DFT results

* Ni₅PtZn₂ (I4/mmm, #139), neutral Ni monovacancy, Ni-rich: DFT-r2SCAN E_f 1.25 eV
* Ag2Al2HTe4 (I222), no spin: r²SCAN+rVV10 E_f -0.20 eV/atom
* B1 ZnS: DFT-HSE06 theoretical smallest direct band-gap energy Eg,dir 3.45 eV; vs experiment: ZnS (sphalerite, F-43m): band gap 3.54 eV (298 K)
* LaCu₃SeS₂ (Pnma, #62), H interstitial: the study of a defect (r²SCAN, against HSE06's band edges) E_f(defect) at EF = (EV + EC)/2 for the most favorable chemical potentials 1.61 eV
* Mg₂Ir (I4/mmm, #139): DFT-r2SCAN B0 84 GPa
* hcp Xe, (213̄0) facet: r²SCAN+rVV10 surface energy σ 0.07 J/m^2
* Al8C3N4 (Cm): DFT-r2SCAN modulus of rigidity (G) 126 GPa, E-modulus 308 GPa
* PaFeRu₂ (I4/mmm, #139): DFT-r2SCAN B0 177 GPa
* MgIn₂O₄ (Imma, #74): DFT-r2SCAN volume 12.5 Å³/atom
* cubic Si₃N₄: DFT-r2SCAN E_f -1.11 eV/atom; vs experiment: formation enthalpy -776 kJ/mol (powder, oxide melt drop solution calorimetry)
* Mg₈Si₇PoF₄₈ (R3̄, #148): DFT-HSE06 mass density 3.19 g/cm³, decomposition energy (negative if stable) 17 meV atom⁻¹
* BaZrSb2 (I-42d): HSE06+D3 (remark: without spin-orbit coupling) theoretical band-gap energy 0.07 eV
* Sn (Ia-3): r²SCAN+rVV10 mass density 6.24 g/cm³, decomposition energy (negative if stable) 77 meV atom⁻¹, total density of states (TDOS) at EF 0.19 per eV per atom; vs experiment: Sn (phase not stated): density 7.3 g/cm³ (293 K, higher of two allotrope values)
* RbY₂Ti₂TaO₁₀ (P2₁/c, #14): DFT-r2SCAN volume 13.9 Å³/atom
* ordered ZnSe₀.₅S₀.₅ (P4̄m2, #115): DFT-HSE06 theoretical smallest direct band-gap energy Eg,dir 2.81 eV, bandgap calculated with spin–orbit coupling (SOC) 2.71 eV
* RuZn (P4/nmm, #129): DFT (LDA) modulus of rigidity (G) 93 GPa, E-modulus 242 GPa